{"compound": "cubic CsSnBr3", "space_group": "Pm-3m", "method": "GW (G0W0@LDA)", "computed band gap [eV]": 1.05}
{"compound": "wurtzite AlN", "experiment": "volume 10.43 Å³/atom (diffraction)", "method": "PW91", "atomic volume [Å³ per atom]": 10.7}
{"compound": "L12-ordered Fe3Au", "method": "EAM (force field)", "G_Hill [GPa]": 40.82, "E_VRH [GPa]": 111.0, "single-crystal elastic constant C11 [GPa]": 156.1, "single-crystal elastic constant C12 [GPa]": 118.5, "single-crystal elastic constant C44 [GPa]": 68.08, "ν_VRH": 0.359}
{"compound": "Al1 C4 Cr1 Ti6", "space_group": "P-6m2", "method": "PET-OMat-S (machine-learned potential)", "G_Hill [GPa]": 104.7, "E_VRH [GPa]": 263.2, "single-crystal elastic constant C11 [GPa]": 337.2, "single-crystal elastic constant C12 [GPa]": 106.8, "single-crystal elastic constant C13 [GPa]": 102.0, "single-crystal elastic constant C33 [GPa]": 332.6}